Calculated properties

| Crystal | Symmetry | observed | Theory | Remark | Highest-frequency Γ mode without LO–TO splitting [1/cm] |
|---|---|---|---|---|---|
| r-boron nitride | R3m | highest zone-centre phonon 1366 cm⁻¹ (rhombohedral, ABC stacking, powder, Raman spectroscopy) | DFT-r2SCAN | without LO-TO splitting | 1370 |
| FeNbO4 | C2/m | FeNbO4 (monoclinic, ordered wolframite type, P2/c): highest zone-centre phonon 818 cm⁻¹ (powder, Raman) | r2SCAN+U | without LO-TO splitting | 874 |
| CaZnTi2O6 | P42mc | - | r2SCANh | without LO-TO splitting | 800 |
| B3O2F5 | P21/c | - | DFT-r2SCAN | without LO-TO splitting | 1480 |
| Na3Li3Lu4O9 | R3m | - | DFT-HSE06 | without LO-TO splitting | 827 |
| Li3LaTi2Ta2O12 | Pn-3 | - | DFT-HSE06 | without LO-TO splitting | 879 |
| Na2AgAuS2 | C2/m | - | r2SCANh | without LO-TO splitting | 325 |
| AlB3O6 (aluminum metaborate) | Pnma | - | DFT-r2SCAN | without LO-TO splitting | 1612 |
| TaMoO4 | I41md | - | r2SCAN+U | without LO-TO splitting | 825 |
| BaTiOF4 | C2/c | - | r2SCANh | without LO-TO splitting | 810 |
| La(N3)F2 | P21/m | - | r2SCANh | without LO-TO splitting | 2263 |
| BaYTiN3 | C2/c | - | HSEsol | without LO-TO splitting | 771 |